First-principles data

Calculations on Ni<sub>3</sub>PtGeSi<sub>3</sub> (space group #6) (+1.5% uniaxial strain along [100]) with SevenNet-l3i5 (machine-learned potential) yield a volume of 13.3 Å3/atom.
Calculations on rutile VO<sub>2</sub> (space group #136) (+2% uniaxial strain along [100]) with LDA yield a net magnetization of 0.28 Bohr magnetons per atom.
With GLLB-SC, we obtain for ordered Sn<sub>0.5</sub>Si<sub>0.5</sub>O<sub>2</sub> (space group #14) (+2.4% biaxial strain in the (001) plane) an average electron effective mass of 0.34 m0.
With PET-OMat-S (machine-learned potential), we obtain for zincblende CrSb an energy relative to the P63/mmc phase of 498.0 meV per atom.
Calculations on ZrHfSiN<sub>3</sub> (space group #156) with SCAN yield an average DOS within approximately ±0.2 eV of the Fermi level of 0.328 states/eV per atom.
Calculations on NaGe<sub>2</sub> (space group #164) with PET-OMAD-S (machine-learned potential) (remark: without LO-TO splitting) yield a highest phonon wavenumber at q = 0 (without LO–TO splitting) of 244 1/cm.
With AM05, we obtain for WS2 (space group R-3m) (remark: doubtful: it includes the strain energy of another functional's geometry) a formation energy of -0.68 eV per atom. Measurements on WS2 (P63/mmc) find a formation enthalpy of -259.4 kJ/mol (thermochemical tables).
With LDA, we obtain for ordered Zr<sub>0.5</sub>Ti<sub>0.5</sub>I<sub>4</sub> (space group #3) a hole eff. mass (directional harmonic avg.) of 0.475 m0.